RPBE + transition-state theory with r2SCAN vibrations predicts that aluminum-on-zirconium-site plus zirconium monovacancy pair in ZrAl intermetallic (Cmcm, #63) (remark: the same calculation in r2SCAN missed its lab check on diffusion in compounds; its lowest form is Al vacancy plus 2 × Al on Zr's site) has a log10 of the defect's own diffusion coefficient in cm²/s at 300 °C (along c) of -16.3.

LAK on r2SCAN geometries predicts that an O atom (bonded to 3 In; 2.46 Å from the defect) at an O vacancy holding two H (charge +2; as one H on metal and a hydroxyl; the missing O was bonded to 4 In; nearest metals In at 2.1 Å, In at 2.5 Å, In at 2.8 Å, In at 2.9 Å and In at 3.5 Å) in In$_2$O$_3$ in the amorphous phase (remark: such values missed their lab check; a learned potential made the glass) has a quadrupole coupling C_Q of ¹⁷O of 4.50 MHz.

HSE06 hybrid DFT gives monoclinic (P21/c) Hf$_{0.5}$Zr$_{0.5}$O$_2$ with La on 6.25% and Ga on 6.25% of cation sites and compensating vacancies on 3.12% of O sites (σ = 0, single SQS configuration, Hf$_{14}$Zr$_{14}$La$_2$Ga$_2$O$_{62}$) a mean static permittivity (at fixed strain) of 19.5, a lowest principal static permittivity (at fixed strain) of 16.5, a middle principal static permittivity (at fixed strain) of 20.0 and a highest principal static permittivity (at fixed strain) of 21.9.

scalar-relativistic r2SCAN gives an isolated neutral Ru–Tl atom pair (lowest state found, V(r)/(Z_1Z_2e²/4πε_0r)) (remark: not checked against measurements) a screening function (0.4 Å apart) of 0.0626, a screening function (0.45 Å apart) of 0.0491, a screening function (0.5 Å apart) of 0.0391, a screening function (0.6 Å apart) of 0.0259, a screening function (0.7 Å apart) of 0.0175 and a screening function (0.8 Å apart) of 0.0118.

As measured, NiCo2S4 (Fd-3m) has a = 9.392 Å (powder). r2SCAN meta-GGA gives spinel NiCo$_2$S$_4$ a lattice constant a of 9.301 Å.

PBE0-D3(BJ) on r2SCAN+rVV10 geometries predicts that the reaction Si-CH3 + H2O → Si-OH + CH4 of one molecule with one Si-CH3 bond in hydrogenated a-SiCN containing 39 atom % H (Si$_{36}$N$_{22}$C$_{28}$H$_{54}$ supercell) (one bond selected for low E$_{TS}$, r = 1.86 Å, θ(Si–C–X) = 109°/112°/113°, nearest neighbors of attacked Si: 3 N and 1 C, of leaving C: 3 H and 1 Si) (remark: not checked against measurements; the glass is a bond-switching model) has an energy of the molecule beside the bond before it reacts (relative to the free gas and the empty glass) of -0.35 eV.

r2SCAN on r2SCAN+rVV10 geometries predicts that a W atom (in F5W; bonded to 5 F, and to O of the surface) of reacted WF6 (split into F5OW (with O from the slab, on Hf) and F (on Hf)) on clean monoclinic HfO$_2$(001) surface (coverage = 0.95/nm2) (remark: the surface is metastable, as it has a lower form; other products may be lower; less sure, as electrons probably drifted into a level that the hole pulls down) has a Bader charge of W (with the core hole, counting its charge) of 3.00 e and an adsorbate's gain of Bader electrons with the core hole (which overstates the charge transfer) of 0.85.

transition-state theory on optB88-vdW//r2SCAN+rVV10 predicts that tetrakis(dimethylamido)molybdenum adsorbed on a full inhibitor layer of aniline (bound by aniline → C6H6N* + ½ H2; 4.5 per nm²), less one molecule per cell, on bare TiN(100) surface (10 Pa gas pressure, 1.78 nm² cell) (remark: not checked against measurements; with estimated vibrations) has a log10 of the equilibrium fractional coverage by the intact molecule, ignoring reactions (250 °C) of -5.3.

r2SCAN+rVV10 gives P42/nmc-phase Hf$_{0.5}$Zr$_{0.5}$O$_2$ with 12.5% Nb cation substitution compensated by vacancies on 3.12% of the cation sites (σ = 0, single SQS configuration, Zr$_{14}$Hf$_{13}$Nb$_4$O$_{64}$) (remark: the tetragonal cell is distorted, and is tetragonal only on average) a density of 7.788 g/cm³ and an effective polar phonon frequency of 214 cm-1.

HISS gives O vacancy close to the Ge(001)/GeO$_2$ interface (z = 4.9 Å into a-GeO$_2$ (z = 0 at interface 2), bonding neighbors: 2 Ge) (remark: one site in one model; the same calculation in HSE06 missed its lab check) a transition level above valence band of Ge (0/-2) of 0.92 eV.

DD-RSH-CAM gives interstitial Ni in alpha-GeTe (R3m) (remark: a lower state may be missing; spin-orbit coupling matters here, and is left out; less sure for a partly filled d or f shell; a charge may not be stable; this method missed its lab check) a transition level above valence band (+2/+1) of 0.18 eV and a transition level below conduction band (+2/+1) of 0.36 eV.

HSE06 ΔSCF on r2SCAN geometries gives an O atom (neighbours Ga at 1.85 Å (which has 5 O), Ga at 1.85 Å (4 O), Ga at 1.98 Å (5 O)) in In-Ga-O in the amorphous phase (In:Ga at. ratio 1:2) (quenched, defect-free, sample ID 2) (remark: not checked against measurements; a learned potential made the glass) a core-level O 1s binding-energy shift (relative to its element's mean in the defect-free film) of 0.24 eV.

transition-state theory on HSE06-D3(BJ)//r2SCAN+rVV10 predicts that the reaction [C5H7O2]* + MoF6 → F* + [C5H7O2]MoF5* at a full inhibitor layer of acetylacetone (enol) (bound by Hacac → C5H7O2* + H*; 0.7 per nm²) on a-SiO$_2$ with an OH site density of 4.1 sites/nm² (10 Pa gas pressure, 1.45 nm² cell) (remark: not checked against measurements; a product has no bond to the surface, and might desorb; an unconfirmed saddle; one patch of a glass that a learned potential made; other bonds change too; the product can fall back, so it assumes a further step that takes 1 s; the slab has a lower form; with estimated vibrations) has a log10 of the net rate per site in s⁻¹, ignoring competing reactions (250 °C) of -4.6, a log10 of the net rate per site in s⁻¹, ignoring competing reactions (400 °C) of -5.9 and a log10 of the net rate per site in s⁻¹, ignoring competing reactions (550 °C) of -7.0.

r2SCAN+rVV10 predicts that the reaction Mo(CO)6 → Mo(CO)5* + CO on Si(100)-2×1:Cl, with a single Cl on every dimer atom (simulation cell cross-section 1.18 nm²) (remark: not checked against measurements) has a reaction energy (from the separated reactants to the adsorbed products) of 0.85 eV, a reaction energy (from the separated reactants to the separated products) of 0.99 eV and a desorption energy of the gaseous product of 0.13 eV.

DLPNO-CCSD(T)/CBS//B3LYP-D4 plus ωB97M-V/SMD solvation predicts that the aqueous reaction H2O + Hf(NH2)3(NHHf(NH2)3) → Hf(NH2)4 + Hf(OH)(NH2)3 (undissociated molecules at 1 mol/L in pure water, no explicit solvent) (remark: checked against only a few measurements) has a Gibbs energy of reaction at 25 °C of -71.0 kJ/mol.

r2SCAN meta-GGA predicts that an O atom (neighbours In at 2.06 Å (which has 5 O), In at 2.11 Å (4 O), In at 2.13 Å (5 O); 3.67 Å from the defect) at an O vacancy (charge +1; the missing O was bonded to 3 In; nearest metals In at 1.9 Å, In at 2.1 Å, In at 2.7 Å, Zn at 3.2 Å and In at 3.6 Å) in amorphous multicomponent oxide with In, Ga and Zn cations in a mole ratio of 3:1:1 (remark: not checked against measurements; a learned potential made the glass; this form is never the stable one in HSE06) has an isotropic ¹⁷O hyperfine coupling of -21.2 MHz, a principal ¹⁷O hyperfine value (smallest in size) of -12.3 MHz, a principal ¹⁷O hyperfine value (middle in size) of -12.4 MHz and a principal ¹⁷O hyperfine value (largest in size) of -38.8 MHz.

r2SCAN+rVV10 predicts that tricarbonyl(trimethylenemethane)ruthenium adsorbed on a full inhibitor layer of C6H6 (bound by C6H6 → C6H6*; 2.5 per nm²), less one molecule per cell, on clean Ru(0001) (simulation cell cross-section 1.57 nm²) has a shortest distance from the molecule's C to the surface's Ru of 1.94 Å, a height of the precursor's Ru above the undisturbed layer's top heavy atom of 0.1 Å and a net Bader charge of the adsorbed molecule of -1.48 e.

scalar-relativistic r2SCAN predicts that an isolated neutral Mg–Hf atom pair (lowest state found, V(r)/(Z_1Z_2e²/4πε_0r)) (remark: not checked against measurements; lacks spin-orbit coupling, which matters here) has a screening function (0.9 Å apart) of 0.0115, a screening function (1 Å apart) of 0.00852, a screening function (1.1 Å apart) of 0.00625, a screening function (1.2 Å apart) of 0.00457, a screening function (1.3 Å apart) of 0.00337 and a screening function (1.4 Å apart) of 0.00252.

RPBE//rev-vdW-DF2 predicts that SiHOC(CH3)(CHC(CH3)(O)) adsorbed on Si-terminated PtSi(011) (axes b < a < c) (remark: the same calculation in rev-vdW-DF2 missed its lab check) has a formation energy (against CH4(g), H2O(g), SiH4(g) and H2(g)) of 4.97 eV.

r2SCAN ΔSCF on HSE06 geometries gives an O atom (bonded to 2 Si at 1.62 to 1.64 Å with an angle of 140°; 2.6 Å from the defect's centre; 5.1 Å into the amorphous SiO2 from the interface) at an O vacancy (charge 0; 5.6 Å into the amorphous SiO2 from the interface) in a stack of (111)Si/SiO$_2$ structure (remark: atoms' shifts narrowly missed their lab check; one small model of the interface) a core-level O 1s binding-energy shift (relative to the mean line inside the amorphous SiO2 without the defect) of -0.56 eV.

r2SCAN+rVV10 gives the etch step *Al + *F → AlF(g) (the Al is an adatom, and takes F from the terrace) on F-covered NiAl(110) (1.1 F/nm² on the terrace) (0.92 nm^2 surface supercell) (remark: another form of the site takes a further ligand with no barrier) a zero-point correction to the activation barrier of -0.01 eV and a zero-point correction to the reaction energy (to the separated products) of -0.03 eV.

r2SCAN meta-GGA predicts that an O atom (bonded to 3 Ga and 1 Zn; 3.55 Å from the defect) at interstitial H (charge +1; as a hydroxyl; nearest metals Ga at 2.3 Å, Zn at 2.4 Å, Ga at 2.8 Å, In at 3.1 Å and Zn at 3.2 Å) in amorphous multicomponent oxide with In, Ga and Zn cations in a mole ratio of 4:2:3 (remark: such values missed their lab check; a learned potential made the glass) has a quadrupole coupling C_Q of ¹⁷O of -2.21 MHz and a field-gradient asymmetry η of 0.78.

r2SCAN + Boltzmann transport predicts that C54 TiSi2(001) with 8.3 F atoms per nm², deposited at random and annealed (mean of 2 samples, 157 Å² surface cell, with a the shortest axis and c the longest) (remark: this method missed its lab check on pure metals; the bare face reconstructs in this cell) has a diffuseness 1 - p of electron scattering (share of drift momentum lost, 0 if specular) of 0.574, an added resistivity times thickness per surface of a thick film (averaged over current directions) of 9.43 μΩ cm nm, an added resistivity times thickness per surface of a thick film (current along [100]) of 10.32 μΩ cm nm and an added resistivity times thickness per surface of a thick film (current along [010]) of 8.53 μΩ cm nm.

r2SCAN+rVV10 predicts that the band of the antisymmetric C-H stretch of CH3 bonded to N (the lower in wavenumber of 2 such; 2 modes per cell) at the reacting site after the step O-H* + SiMe2(NMe2)2 → O-SiMe2(NMe2)* + HNMe2 on hydroxyl-covered (0001) face of alpha-Al$_2$O$_3$ with 15.3 bridged OH groups/nm² (supercell cross-section 1.4 nm²) (remark: such values missed their lab check in r2SCAN+rVV10; the product may have lower forms) has a harmonic wavenumber (intensity-weighted mean) of 2991 cm-1, an anharmonic wavenumber (Morse estimate) of 2856 cm-1 and a harmonic wavenumber with D in place of H of 2214 cm-1.